rhombohedral In2PSb in R3m by SevenNet-l3i5 (machine-learned potential) -> arithmetic mean of the Voigt and Reuss shear moduli 18.90 GPa, modulus of elasticity (Hill average) 49.48 GPa, elastic constant C11 68.25 GPa, elastic constant C12 29.93 GPa, elastic constant C13 27.97 GPa, elastic constant C33 80.49 GPa
orthorhombic tellurium in Pmma by SevenNet-0 (machine-learned potential) (remark: doubtful: it relaxed to a cell whose proportions differ from the given one's by over 8%) -> arithmetic mean of the Voigt and Reuss shear moduli 6.40 GPa, modulus of elasticity (Hill average) 18.40 GPa, Poisson's ratio from the Hill-averaged bulk and shear moduli 0.438, longitudinal wave velocity of the polycrystalline aggregate 2.983 km/s, transverse elastic wave velocity in the polycrystal 0.995 km/s, Debye temperature from elastic wave velocities 105.3 K; vs observed: Te (A8, P3121): shear modulus 15.7 GPa; Te (P3121): Young's modulus 39.23 GPa (298 K), Debye temperature 153 K (low temperature limit); Te (P3221): transverse speed of sound 1.41 km/s (polycrystal, 98% dense, ultrasonic pulse-echo); Te (hexagonal, P3121): Poisson's ratio 0.33, longitudinal speed of sound 2610 m/s (293 K)
cubic scandium monotelluride in Fm-3m by PET-OMat-S (machine-learned potential) -> arithmetic mean of the Voigt and Reuss shear moduli 22.25 GPa, modulus of elasticity (Hill average) 59.83 GPa, elastic constant C11 146.2 GPa, elastic constant C12 23.30 GPa, elastic constant C44 9.43 GPa
cubic GaTi3 in Fm-3m by PET-OMat-S (machine-learned potential) -> arithmetic mean of the Voigt and Reuss shear moduli 31.54 GPa, modulus of elasticity (Hill average) 86.17 GPa, E − E(P63/mmc) 122.3 meV per atom, Poisson's ratio from the Hill-averaged bulk and shear moduli 0.366
rock-salt magnesium monosulfide by rev-vdW-DF2 -> arithmetic mean of the Voigt and Reuss shear moduli 55.65 GPa, modulus of elasticity (Hill average) 134.7 GPa, Poisson's ratio from the Hill-averaged bulk and shear moduli 0.210, longitudinal wave velocity of the polycrystalline aggregate 7.540 km/s, transverse elastic wave velocity in the polycrystal 4.568 km/s, Debye temperature from elastic wave velocities 578.4 K
monoclinic NWZr in Cm by PET-MAD-S 1.6 (machine-learned potential) -> arithmetic mean of the Voigt and Reuss shear moduli 108.1 GPa, modulus of elasticity (Hill average) 282.2 GPa, Poisson's ratio from the Hill-averaged bulk and shear moduli 0.305, longitudinal wave velocity of the polycrystalline aggregate 5.751 km/s, transverse elastic wave velocity in the polycrystal 3.046 km/s, Debye temperature from elastic wave velocities 423.3 K
monoclinic InO3Sc in P2/m by SevenNet-0 (machine-learned potential) -> arithmetic mean of the Voigt and Reuss shear moduli 33.13 GPa, modulus of elasticity (Hill average) 91.63 GPa, Poisson's ratio from the Hill-averaged bulk and shear moduli 0.383, longitudinal wave velocity of the polycrystalline aggregate 5.570 km/s, transverse elastic wave velocity in the polycrystal 2.426 km/s, Debye temperature from elastic wave velocities 353.8 K
Ga3As2Sb in P3m1 by GGA-PBEsol (remark: doubtful: the k-mesh, or the interpolation on it, may be too coarse) -> arithmetic mean of the Voigt and Reuss shear moduli 31.87 GPa, modulus of elasticity (Hill average) 81.55 GPa, elastic constant C11 104.5 GPa, elastic constant C12 48.43 GPa, Poisson's ratio from the Hill-averaged bulk and shear moduli 0.279, empirical-model Hv 4.813 GPa
tetragonal yttrium oxide chloride in P4/nmm by PET-OMat-S (machine-learned potential) -> arithmetic mean of the Voigt and Reuss shear moduli 30.02 GPa, modulus of elasticity (Hill average) 79.03 GPa, elastic constant C11 150.1 GPa, elastic constant C12 55.64 GPa, elastic constant C13 57.61 GPa, elastic constant C33 65.96 GPa
tetragonal AlLa2O6V in P4/mmm by SevenNet-0 (machine-learned potential) -> arithmetic mean of the Voigt and Reuss shear moduli 62.71 GPa, modulus of elasticity (Hill average) 167.2 GPa, elastic constant C11 284.9 GPa, elastic constant C12 119.4 GPa, elastic constant C13 101.7 GPa, elastic constant C33 284.0 GPa
monoclinic Cl8HfSn in P2 by PET-OMat-S+D3(BJ) (machine-learned potential) -> arithmetic mean of the Voigt and Reuss shear moduli 6.09 GPa, modulus of elasticity (Hill average) 15.44 GPa, Poisson's ratio from the Hill-averaged bulk and shear moduli 0.268
B3 beryllium telluride by GGA-PBEsol -> arithmetic mean of the Voigt and Reuss shear moduli 40.69 GPa, modulus of elasticity (Hill average) 99.66 GPa, elastic constant C11 99.93 GPa, elastic constant C12 40.50 GPa, elastic constant C44 50.23 GPa; vs observed: BeTe (F-43m): C11 89 GPa (film, Raman frequencies of folded acoustic phonons)
trigonal Cd3Se2Te2Zn in P3m1 by GGA-PBE -> arithmetic mean of the Voigt and Reuss shear moduli 13.38 GPa, modulus of elasticity (Hill average) 36.14 GPa, elastic constant C11 56.38 GPa, elastic constant C12 33.16 GPa, elastic constant C13 27.85 GPa, elastic constant C33 72.58 GPa
trigonal GaIn2Sb3 in P3m1 by PET-OMat-S (machine-learned potential) -> arithmetic mean of the Voigt and Reuss shear moduli 18.64 GPa, modulus of elasticity (Hill average) 47.95 GPa, elastic constant C11 65.80 GPa, elastic constant C12 25.82 GPa, elastic constant C13 19.80 GPa, elastic constant C33 74.15 GPa
hexagonal C2SiZr in P63mc by PET-MAD-S 1.6 (machine-learned potential) -> arithmetic mean of the Voigt and Reuss shear moduli 70.48 GPa, modulus of elasticity (Hill average) 184.1 GPa, elastic constant C11 263.4 GPa, elastic constant C12 87.25 GPa, elastic constant C13 114.1 GPa, elastic constant C33 269.7 GPa
rhombohedral O3ScTi in R3c by MACE-MPA-0 (machine-learned potential) -> arithmetic mean of the Voigt and Reuss shear moduli 63.91 GPa, modulus of elasticity (Hill average) 171.9 GPa, elastic constant C11 273.8 GPa, elastic constant C12 148.1 GPa, elastic constant C13 146.0 GPa, elastic constant C33 237.0 GPa
TaCrC2 in P-6m2 by MACE-MPA-0 (machine-learned potential) -> arithmetic mean of the Voigt and Reuss shear moduli 42.49 GPa, modulus of elasticity (Hill average) 117.6 GPa, Poisson's ratio from the Hill-averaged bulk and shear moduli 0.383
trigonal CMg2OSr in P3m1 by SevenNet-l3i5 (machine-learned potential) -> arithmetic mean of the Voigt and Reuss shear moduli 35.98 GPa, modulus of elasticity (Hill average) 90.49 GPa, elastic constant C11 132.4 GPa, elastic constant C12 47.25 GPa, elastic constant C13 27.38 GPa, elastic constant C33 100.3 GPa
monoclinic GeNi2Pt2Si in Cm by SevenNet-l3i5 (machine-learned potential) (remark: doubtful: it relaxed to a cell whose proportions differ from the given one's by over 8%) -> arithmetic mean of the Voigt and Reuss shear moduli 29.68 GPa, modulus of elasticity (Hill average) 83.92 GPa, Poisson's ratio from the Hill-averaged bulk and shear moduli 0.414, longitudinal wave velocity of the polycrystalline aggregate 4.206 km/s, transverse elastic wave velocity in the polycrystal 1.614 km/s, Debye temperature from elastic wave velocities 222.1 K
B2 RhY in Pm-3m by GGA-PBE -> arithmetic mean of the Voigt and Reuss shear moduli 34.06 GPa, modulus of elasticity (Hill average) 92.45 GPa, elastic constant C11 149.2 GPa, elastic constant C12 87.11 GPa, elastic constant C44 36.24 GPa, Poisson's ratio from the Hill-averaged bulk and shear moduli 0.357
tetragonal AgAl2Ti in P4/mmm by PET-OMat-S (machine-learned potential) -> arithmetic mean of the Voigt and Reuss shear moduli 56.12 GPa, modulus of elasticity (Hill average) 142.9 GPa, elastic constant C11 169.6 GPa, elastic constant C12 69.32 GPa, elastic constant C13 79.99 GPa, elastic constant C33 149.7 GPa
orthorhombic CdHgSSe in Pmm2 by MACE-MPA-0 (machine-learned potential) -> arithmetic mean of the Voigt and Reuss shear moduli 13.11 GPa, modulus of elasticity (Hill average) 35.73 GPa, Poisson's ratio from the Hill-averaged bulk and shear moduli 0.363, longitudinal wave velocity of the polycrystalline aggregate 3.146 km/s, transverse elastic wave velocity in the polycrystal 1.461 km/s, Debye temperature from elastic wave velocities 160.1 K
tetragonal AgAu3Cd3Co in P4mm by PET-OMat-S (machine-learned potential) -> arithmetic mean of the Voigt and Reuss shear moduli 24.58 GPa, modulus of elasticity (Hill average) 67.98 GPa, elastic constant C11 118.7 GPa, elastic constant C12 80.84 GPa, elastic constant C13 88.71 GPa, elastic constant C33 118.6 GPa
NaHTeO4 in P21/c by MACE-MPA-0+D3(BJ) (machine-learned potential) -> arithmetic mean of the Voigt and Reuss shear moduli 11.44 GPa, modulus of elasticity (Hill average) 27.71 GPa, Poisson's ratio from the Hill-averaged bulk and shear moduli 0.212, longitudinal wave velocity of the polycrystalline aggregate 2.903 km/s, transverse elastic wave velocity in the polycrystal 1.756 km/s, Debye temperature from elastic wave velocities 241.0 K